Computed values

We ran PET-OMAD-S+D3(BJ) (machine-learned potential) on Ga7AlP3As5 (Cm) and found that its volume is 21.1 Å³ per atom.
We ran LDA on YIn2AlN4 (P2/m) (remark: without LO-TO splitting) and found that its highest zone-center phonon frequency is 649 cm⁻¹.
When Mn3FeNi12 (P4/mmm) (+4.5% biaxial strain in the (001) plane) is calculated with LDA, the strain normal to the (001) plane is -5.549 %.
As measured, K4ZnP2 (R-3m) has a volume of 34.53 Å³/atom (diffraction). When K4ZnP2 (R-3m) is calculated with SCAN, the volume is 33.8 Å³ per atom.
We ran HSE06 on LiCaTiH6 (F-43m) and found that its net magnetic moment is 0.11 μB per atom.
When NaBiTi2O6 (P4/mmm) is calculated with vdW-DF-C09, the formation energy is -2.67 eV per atom.
We ran HSE06@PBE on K2LiBiCl6 (P4/mmm) and found that its calculated smallest direct gap is 2.170 eV.
We ran PBE on Pr6Fe4Pt13 (Im-3m) and found that its formation energy is -0.76 eV per atom.
We ran SevenNet-0 (machine-learned potential) on CuAu-ordered Ga2PAs (on the lattice of Al2PAs) and found that its bulk modulus is 68 GPa.
When Ag3CuNi2Sn2 (P-4m2) is calculated with SevenNet-l3i5 (machine-learned potential) (remark: doubtful: it relaxed to a cell whose proportions differ from the given one's by over 8%), the volume is 16.2 Å³ per atom.
We ran PBE on beta-TiPt and found that its formation energy is -0.79 eV per atom.
When an atomically thin sheet of Re2Se2STe is calculated with PW91, the calculated band gap is 0.00 eV.